DFT-PBE predicts that PtAuSn8 (space group C222) (+1.2% biaxial strain in the (010) plane) has a mean atomic volume of 26.0 Å3/atom.

DFT-r2SCAN predicts that monoclinic CoSr2TeO6 (space group No. 14) has a maximum local spin moment of 2.670 μ_B. Experimentally, it has an ordered moment of 2.15 μB (for Co, 2.9 K, neutron powder diffraction).

DFT-r2SCAN predicts that Nb3W3C2N4 (space group Cm) has a mean atomic volume of 10.5 Å3/atom.

SevenNet-l3i5 (machine-learned potential) predicts that Ba2AlTaO6 (space group P4/mmm) has an elastic stiffness c44 of 112.0 GPa, an isotropic Poisson ratio (VRH) of 0.233, a longitudinal sound velocity vl (polycrystalline) of 6.221 km/s, an aggregate shear-wave velocity VS of 3.670 km/s and a ΘD (elastic) of 511.0 K.

DFT-PBEsol gives rhombohedral BaSrTi2O6 (barium strontium titanium oxide) (space group No. 160) a formation enthalpy of -3.24 eV atom⁻¹.

DFT (LDA) predicts that orthorhombic TaNbCSi (space group No. 25) (with the lattice vectors of NbWCSi) has a computed band gap of 0.00 eV.

DFT-PBEsol gives orthorhombic Sn2HfSiO8 (space group No. 65) (under biaxial strain of +1.5% in the (001) plane) an effective mass of electrons of 0.29 m₀.

rev-vdW-DF2 predicts that NaPF4 (space group R-3m) has a computed band gap of 3.23 eV.

r2SCAN+D3(BJ) gives monoclinic Hf3NbS8 (hafnium niobium sulfide) (space group No. 10) a density of states within about 0.4 eV of the Fermi energy of 0.235 states/eV per atom.

GLLB-SC predicts that monoclinic Hf3GeO8 (space group No. 10) (under 3 GPa pressure) has a reciprocal of the direction-averaged inverse hole effective mass of 2.254 m₀.

DFT-PBEsol predicts that trigonal AlCu2InO4 (aluminum copper indium oxide) (space group No. 164) has a lattice parameter along the a axis of 3.068 Å, a c-axis length of 11.58 Å, a density ρ of 5.858 g/cm³, a mean nearest-neighbour distance of 1.902 Å, a shortest center-to-vertex distance in the Cu coordination polyhedron of 1.847 Å and a longest Cu bond length in the first coordination shell of 1.854 Å.

DFT-PBEsol gives tetragonal SnPbGe2 (tin lead germanide) (space group No. 115) (under biaxial strain of -0.5% in the (110) plane) a mean atomic volume of 29.8 Å3/atom.

rigid-ion Morse (force field) gives cubic TiBaO3 (space group No. 221) (under biaxial strain of +3% in the (110) plane) a mean atomic volume of 13.4 Å3/atom. In experiments on unstrained TiBaO3 (Pm-3m), the volume is 12.86 Å³/atom (diffraction).

rev-vdW-DF2 gives 1T-CrSe2 (under biaxial strain of -3% in the (0001) plane) a strain perpendicular to the (0001) plane of 3.439 %.

DFT-PBEsol gives A15 Ta3Si (space group Pm-3n) a compression modulus of 211 GPa.

MACE-MPA-0 (machine-learned potential) predicts that ZrRh (space group Pm-3m) has a shear modulus (VRH average) of 30.92 GPa, a Young's modulus E in the Hill approximation of 87.16 GPa, an elastic stiffness c11 of 190.8 GPa, an elastic stiffness c12 of 144.8 GPa and an elastic stiffness c44 of 37.71 GPa.

PBE0@PBE predicts that SiBr4 (space group P21/c) has a computed band gap of 6.14 eV.

DFT-PBEsol gives HfTiZr2O8 (space group I-42m) (+2.25% biaxial strain in the (001) plane) (remark: without LO-TO splitting) an ω_max(Γ) of 704 cm-1.

DFT-PBEsol predicts that 33R-SiC (uniaxial [0001] strain of -0.8%) has a lattice parameter along the a axis of 3.081 Å, a c-axis length of 82.42 Å, a density ρ of 3.242 g/cm³, a mean nearest-neighbour distance of 1.880 Å, a shortest center-to-vertex distance in the C coordination polyhedron of 1.878 Å and a longest C bond length in the first coordination shell of 1.885 Å. Measurements on unstrained SiC (33R, R3m) find a = 3.073, c = 82.94 Å. Measurements on unstrained SiC (α, P63mc) find a density of 3.17 g/cm³ (ceramic, sintered with B and Al additions, about 99% dense).

PET-OMat-S (machine-learned potential) predicts that orthorhombic TaWTi2Si4 (tantalum tungsten titanium silicide) (space group No. 25) (remark: without LO-TO splitting) has an ω_max(Γ) of 410 cm-1.

DFT-PBEsol predicts that rhombohedral CuZnPb2O6 (copper zinc lead oxide) (space group No. 146) has a density of states within about 0.2 eV of the Fermi energy of 0.539 states/eV per atom.

DFT-PBEsol gives orthorhombic RbFeZr2O6 (rubidium iron zirconium oxide) (space group No. 38) (with the lattice vectors of KFeZr2O6) a mean nearest-neighbour distance of 2.067 Å and a mean Rb-site bond distance (CN = 7) of 2.933 Å.

GFN1-xTB (tight binding) gives rhombohedral Ag2ClBr (space group No. 166) a compression modulus of 57 GPa.

SevenNet-l3i5+D3(BJ) (machine-learned potential) predicts that GaAl2Bi3 (space group Imm2) has a compression modulus of 41 GPa.

DFT-PBEsol predicts that tetragonal YNbO4 (yttrium niobium oxide) (space group No. 119) has a mean atomic volume of 14.5 Å3/atom. In the lab, YNbO4 (C2/c) shows a volume of 12.22 Å³/atom (diffraction).

DFT (LDA) predicts that MgO (space group Fm-3m) has a computed smallest valence-to-conduction band gap at the same k-point of 4.416 eV. When it is measured, the band gap is 7.8 eV (magnesia).

PBEsol+D3(BJ) gives tetragonal Ca-Hg-Sn compound CaHgSn2 (space group No. 123) (remark: doubtful: it includes the strain energy of another functional's geometry) a formation enthalpy of -0.49 eV atom⁻¹.

MEAM (force field) predicts that cubic Ni-Cu compound NiCu (space group No. 221) has a mean atomic volume of 11.3 Å3/atom.

DFT-PBE predicts that SnPO3 (space group P21/c) has a mean atomic volume of 21.2 Å3/atom.

DFT-PBEsol gives wurtzite InP an elastic stiffness c33 of 130.4 GPa and an elastic stiffness c44 of 26.36 GPa.

DFT-PBEsol gives hexagonal BaTiTe3 (barium titanium telluride) (space group No. 194) (under biaxial strain of -1% in the (0001) plane) a density of states within about 0.2 eV of the Fermi energy of 0.454 states/eV per atom.

DFT-PBEsol gives rhombohedral Pb2Cs2Br3Cl3 (space group No. 166) (under biaxial strain of -1% in the (0001) plane) a mean atomic volume of 37.5 Å3/atom.